First-principles data

ZnTe (F-43m) / bond-order (force field) / compression modulus: 58 GPa; vs expt.: bulk modulus = 52 GPa (zincblende, powder, high-pressure XRD)
Na2Te (P6_3/mmc, No. 194), P = 0.5 GPa / MACE-MPA-0+D3(BJ) (machine-learned potential) / compression modulus: 30 GPa
Al3Ti2 (R-3m, No. 166) / SevenNet-l3i5 (machine-learned potential) / compression modulus: 78 GPa
Ba2RuTaO6 (Fm-3m, No. 225) / SevenNet-0 (machine-learned potential) / compression modulus: 149 GPa
LiHgP (F-43m, No. 216) / DFT (PBE) / compression modulus: 52 GPa
Ag9InSnBi (Amm2) / MACE-MPA-0 (machine-learned potential) / compression modulus: 65 GPa
NaBaGaF6 (P312) / PET-MAD-S 1.6 (machine-learned potential) / compression modulus: 52 GPa
Ti2TaNbCo8 (R3m, No. 160) / MACE-MPA-0 (machine-learned potential) / compression modulus: 211 GPa
SnGeSi4N8 (Pm, No. 6) / DFT (PBEsol) / compression modulus: 199 GPa
K2TiTeO6 (Amm2, No. 38) / SevenNet-0 (machine-learned potential) / compression modulus: 113 GPa
FeMoPBi (P3m1, No. 156) / MACE-MPA-0 (machine-learned potential) / compression modulus: 107 GPa
WReO6 (P4/mmm) / PET-OMat-S (machine-learned potential) / compression modulus: 226 GPa